Calculated properties

Q: What does r²SCAN+rVV10 give for B4Ga3InO12 [R32]?
A: The net magnetization is 0.00 μB per atom.

Task: estimate the r2SCAN meta-GGA result for Ca2As2O7 (dicalcium diarsenate) [Pnma].
Answer: calculated energy band gap 4.41 eV

Q: What does r2SCAN meta-GGA give for BaIrTe2 [P4/nmm]?
A: The formation energy per atom is -0.97 eV atom⁻¹.

Task: estimate the r2SCAN meta-GGA result for Ba2AgIn3 [Cm].
Answer: calculated energy band gap 0.00 eV

Q: What does HSE06 hybrid DFT give for CdS5Zn4 [I-4]?
A: The calculated smallest direct band-gap energy E_g,dir is 3.09 eV.
In the lab, CdS5Zn4 (alloy, F-43m) shows a band gap of 3.25 eV (film, 190 nm, optical absorption).

Q: What does r2SCAN meta-GGA give for PbAl2O4 [Cmcm]?
A: The optical permittivity ε_opt is 3.68, the lowest Γ-point optical vibrational wavenumber is 36 cm⁻¹ and the top of the phonon spectrum at Γ with the LO–TO correction applied is 940 cm⁻¹.

Q: What does r2SCAN meta-GGA give for HfRh [Pmma]?
A: The atomic volume is 17.2 Å3/atom.
Experimentally, HfRh (Pm-3m) has a volume of 16.80 Å³/atom (diffraction).

Task: estimate the r²SCAN+rVV10 result for NbNiSe2 [Pmna].
Answer: interlayer sliding barrier 4.26 meV Å⁻² and interlayer sliding barrier (at the harder gap if there are two) 4.26 meV Å⁻²

Q: What does r2SCAN meta-GGA give for K2La2O10Zr3 [P2_1/c]?
A: The rigidity modulus is 49 GPa and the Young's modulus is 128 GPa.

Task: estimate the r2SCAN meta-GGA result for InZr3 [I4/mmm].
Answer: mass per unit volume 7.16 g cm⁻³, formation energy ΔE_cp relative to the most competing phases 23 meV/atom, E_coh 5.14 eV atom⁻¹ and Fermi-level density of states 0.85 per eV per atom

Q: What does B3LYP give for Cu16Al16SnTe15S16 [P1] (no spin)?
A: The formation energy per atom is -0.78 eV atom⁻¹.

Q: What does r2SCAN meta-GGA give for CoPoTi [F-43m]?
A: The formation energy per atom is -0.01 eV atom⁻¹.

Q: What does r²SCAN+rVV10 give for Bi2Li4TeTh [R-3m]?
A: The formation energy per atom is -0.88 eV atom⁻¹.

Task: estimate the r2SCAN meta-GGA result for Y2HfN2 [P-3m1].
Answer: formation energy per atom -1.49 eV atom⁻¹

Task: estimate the HSE06 hybrid DFT result for SnO2 [P21/c].
Answer: calculated energy band gap 3.11 eV
Experimentally, SnO2 (tetragonal) has a band gap of 3.6 eV (bulk value).

Task: estimate the r2SCAN meta-GGA result for Ba3MgAu5 [Pmmn].
Answer: atomic volume 28.9 Å3/atom

Task: estimate the r2SCAN meta-GGA result for B2MoW(1 0 2) surface [Pmc2_1] (slab: large).
Answer: H2O adsorption energy (r2SCAN) -0.81 eV, NH3 adsorption energy (r2SCAN) -1.32 eV and r2SCAN adsorption energy difference (H2O minus NH3) 0.51 eV

Task: estimate the HSE06 hybrid DFT result for Hf2O6Zr [P4_2/nmc].
Answer: calculated energy band gap 6.04 eV

Q: What does r2SCAN meta-GGA give for Cr2F7Sn [P2] (remark: the magnetic order is undecided)?
A: The maximum local magnetic moment is 2.50 μB, the magnetisation μ_0M is 0.54 T, the modulus of the electron spin polarization P(E_F) is 76 % and the ferromagnetic stabilization energy relative to the lowest competing magnetic order is 1 meV per magnetic atom.

Task: estimate the r2SCAN meta-GGA result for C2CuHf3 [P6_3/mmc].
Answer: formation energy per atom -0.70 eV atom⁻¹

Q: What does r²SCAN+U, scaled to measurement give for LaMgO6TaZn [P4_2/n]?
A: The Mn²⁺ emission energy (r2SCAN+U) is 2.46 eV.

Q: What does r²SCAN+rVV10 give for CrMg4N4Se [I-4]?
A: The formation energy per atom is -0.91 eV atom⁻¹.

Task: estimate the r2SCAN meta-GGA result for Zr3TiC4 [Pm-3m].
Answer: rigidity modulus 173 GPa and Young's modulus 416 GPa

Q: What does HSE06 hybrid DFT give for NdInO3 (neodymium indium oxide) [Pnma] (remark: 4f levels left out)?
A: The calculated smallest direct band-gap energy E_g,dir is 4.26 eV and the calculated fundamental gap including spin–orbit effects is 4.25 eV.
When it is measured, the optical gap is 4.13 eV (powder, diffuse reflectance).